Simulation summary

## HfTaMo (space group Imma)
r2SCAN results
volume-normalized absorption cross section of a small nanosphere in water (400–700 nm): 9.6 μm²/μm³
volume-normalized absorption cross section of a small nanosphere in water (700–1350 nm): 4.1 μm²/μm³

## (NH4)2NaRh(NO2)6 (space group Fm-3)
r2SCAN results
per-atom electron population of the occupied Rh(4d) states: 7.7
mean energy of the filled rhodium 4d states measured from the valence band edge: -2.15 eV
per-atom electron population of the occupied N(2p) states: 3.0
mean energy of the filled nitrogen 2p states measured from the valence band edge: -7.49 eV
per-atom electron population of the occupied H(1s) states: 0.4
mean energy of the filled hydrogen 1s states measured from the valence band edge: -8.13 eV

## TiMnCu4Al2 (space group P4/mmm)
r2SCAN results
interband ε2 averaged over 800–2500 nm: 25

## AgTlAt2 (space group I4/mcm)
r2SCAN+SOC results
SOC-induced valence-band spin splitting: 0.00 meV
valence-band spin-splitting constant: 0.00 eV Å
energy separation of the spin-split conduction bands: 0.00 meV
conduction-band spin-splitting constant α: 0.00 eV Å

## AgTi₃Te₆ (space group R-3)
r2SCAN+rVV10 results
atomic volume: 26.6 Å^3/atom

## BaCu₃O₄ (space group Cmmm)
r2SCAN shifted to the HSE06 gap results
direct absorption edge (α = 1 μm⁻¹): 3.29 eV
calculated E_onset − Eg: 0.60 eV
direct absorption edge (α = 10 μm⁻¹): 3.29 eV
coefficient of direct absorption for 589 nm light: 0.00 per μm
theoretical maximum power conversion efficiency of a 0.5 μm thick solar cell from direct absorption: 1.8 %

## Sc4Ag2In5 (space group P2/m)
r2SCAN results
atomic volume: 21.9 Å^3/atom

## CsK₂CeBr₈ (space group P2/m)
r2SCAN+rVV10 results
CIE L*: 43
CIE a*: 8
b*: 17
metric chroma C*ab: 19

## TaW₂Mo (space group Immm)
r2SCAN results
mean net atomic charge of Ta from Bader analysis: 0.75 e
mean net atomic charge of W from Bader analysis: -0.30 e
mean net atomic charge of Mo from Bader analysis: -0.16 e

## SnH₄ (space group C2/c)
r2SCAN+SOC results
SOC-induced valence-band spin splitting: 0.00 meV
valence-band spin-splitting constant: 0.00 eV Å
energy separation of the spin-split conduction bands: 0.00 meV
conduction-band spin-splitting constant α: 0.00 eV Å

## AgAuZn (space group Cm)
r2SCAN results
calculated fundamental gap including spin–orbit effects: 0.00 eV

## BaCa₂RhIn (space group P4/mmm)
r2SCAN results
ε2^inter(0.5 eV): 29
ε2^inter(0.75 eV): 16
ε2^inter(1 eV): 14
ε2^inter(1.25 eV): 14
ε2^inter(1.5 eV): 12
ε2^inter(2 eV): 12

## Sc₅Ir₂Sn₄ (space group Pbam), 119Sn Mössbauer spectroscopy
r2SCAN results
mean IS (vs. CaSnO₃ or SnO₂): 1.86 mm/s

## BaReH₉ (space group Cmcm)
r2SCAN results
compression modulus: 33 GPa
lab value: BaReH9 (P63/mmc): bulk modulus = 23.9 GPa (powder, X-ray diffraction in a diamond anvil cell to 33 GPa)

## Co₂Ni₇Pt₂ (space group C2/m)
r2SCAN results
magnetic moment: 0.89 μB per atom

## Nb₂VSn (space group P4₂/mmc)
r2SCAN results
per-atom electron population of the occupied Sn(5p) states: 3.0
occupied Sn 5p band centre relative to EF: -3.27 eV